DFT results

formula  space group  system  theory  remark  result  experimental value
Sc2In2YN5  Imm2  -  SevenNet-0 (machine-learned potential)  without LO-TO splitting  highest-frequency Γ mode without LO–TO splitting 538 cm^-1  -
Mg2CdZnSe4  R-3m  -  DFT-PBEsol  doubtful  average electronic part of the relative permittivity 9.010; polarization-averaged long-wavelength refractive index 3.002  -
B4 magnesium sulfide  -  optimized starting from the Cmc2_1 phase  MACE-MPA-0 (machine-learned potential)  -  Debye temperature Θ_D from the average sound velocity 362.2 K  -
Ta2Se3  P21/m  -  DFT-r2SCAN  -  density 9.754 g/cm3; mean NN distance 2.576 Å; unit-cell parameter a 6.623 Å; lattice constant b 3.427 Å; cell length c 9.278 Å; angle between the a and c axes of the conventional cell 104.5 degrees  density = 10.04 g/cm³ (Mo2S3 type, X-ray density, X-ray diffraction), a = 6.495, b = 3.408, c = 9.206 Å (cell quoted from ICSD 42982, on the paper's own axes)
InScPI  P4mm  -  optB88-vdW  -  DOS near E_F (about ±0.2 eV) 0.083 states/eV per atom  -
InAl2N3  P3m1  -4.5% biaxial strain in the (0001) plane  DFT-PBEsol  -  unit-cell parameter a 3.084 Å; cell length c 8.187 Å; density 5.192 g/cm3; mean NN distance 1.899 Å; minimum first-shell coordination distance d_min of In 2.056 Å; maximum first-shell bond length around indium 2.147 Å  -
Ni2AlGe  Fm-3m  using the Ni2MnGe cell parameters  AM05  -  calculated energy gap 0.00 eV  -
MoSeTe  R3m  -  HSE06@PBE  -  calculated energy gap 0.97 eV  -
ordered MnS0.5Te0.5  R-3m  -2.4% uniaxial strain parallel to [0001]  DFT-PBEsol  -  unit-cell parameter a 3.735 Å; cell length c 17.61 Å; density 6.311 g/cm3; mean NN distance 2.518 Å; minimum first-shell coordination distance d_min of Te 2.852 Å; maximum first-shell bond length around tellurium 2.852 Å  -
Hf4S2Se3Te3  P3m1  -  DFT (LDA)  doubtful  DOS near E_F (about ±0.4 eV) 0.181 states/eV per atom  -
ordered CdS0.8Te0.2  I4/m  -  SevenNet-l3i5 (machine-learned potential)  -  G_VRH 26.28 GPa; Hill Young's modulus E_H 69.01 GPa; C11 97.40 GPa; C12 44.36 GPa; C13 42.93 GPa; C33 98.78 GPa  -
Eu3CrB7  Cmcm  -  PBE+U  -  magnetization M 1.78 μB per atom  -
CrFe3O6  R3  under biaxial strain of +2% in the (0001) plane  DFT-PBE  -  out-of-plane strain normal to (0001) -1.802 %  -
sulfur  P3221  -  GW (G0W0@PBE)  -  calculated lowest direct bandgap 3.625 eV  -
HfSSe  -  isolated sheet  HSE06@PBE  -  calculated lowest direct bandgap 2.572 eV  -
Pb2SnTiO6  P4mm  -  MACE-MPA-0 (machine-learned potential)  without LO-TO splitting  highest-frequency Γ mode without LO–TO splitting 740 cm^-1  -